Calculated properties

| formula | space group | case | theory | remark | result | expt. |
|---|---|---|---|---|---|---|
| ordered Ge0.5Si0.5O2 | P2_1, No. 4 | - | DFT-PBEsol | - | lattice parameter a 4.999 Å; b 5.038 Å; unit-cell edge length c 7.037 Å; ρ_calc 3.087 g/cc; mean nearest-neighbor separation 1.665 Å; lattice parameter β (conventional cell) 90.21 deg | - |
| NbTiPb2O6 | P4/mmm, No. 123 | - | DFT-PBEsol | without LO-TO splitting | highest optical phonon frequency at Γ 631 cm⁻¹ | - |
| rock-salt EuO | - | +1% uniaxial strain along [111] | DFT-PBE | doubtful | average DOS within approximately ±0.2 eV of the Fermi level 0.720 states/eV per atom; spin polarization near the Fermi level 83.77 % | - |
| 2H-GaAs | - | - | DFT-PBEsol | - | ρ_calc 5.299 g/cc; mean nearest-neighbor separation 2.448 Å; lattice parameter a 3.990 Å; unit-cell edge length c 6.577 Å; average of the 4 shortest interatomic distances from the As site 2.451 Å | a = 3.989, c = 6.564 Å (powder); GaAs (zincblende, F-43m): density 5.317 g/cm³ |
| TiSnBa2O6 | P4/mmm, No. 123 | +0.5% biaxial strain in the (110) plane | DFT-PBEsol | - | perpendicular strain ε_⊥ along the (110) normal -0.304 % | - |
| Sn2PbSrO6 | P4/mmm, No. 123 | - | DFT (r2SCAN) | - | lattice parameter a 4.074 Å; unit-cell edge length c 8.149 Å; ρ_calc 7.714 g/cc; mean nearest-neighbor separation 2.203 Å | - |
| HfGeSiN4 | Cm, No. 8 | - | DFT-PBEsol | - | mean atomic volume 10.7 A^3/atom | - |
| MgZnO2 | R-3m | +1% uniaxial strain along [0001] | rigid-ion Morse (force field) | - | mean atomic volume 9.3 A^3/atom | - |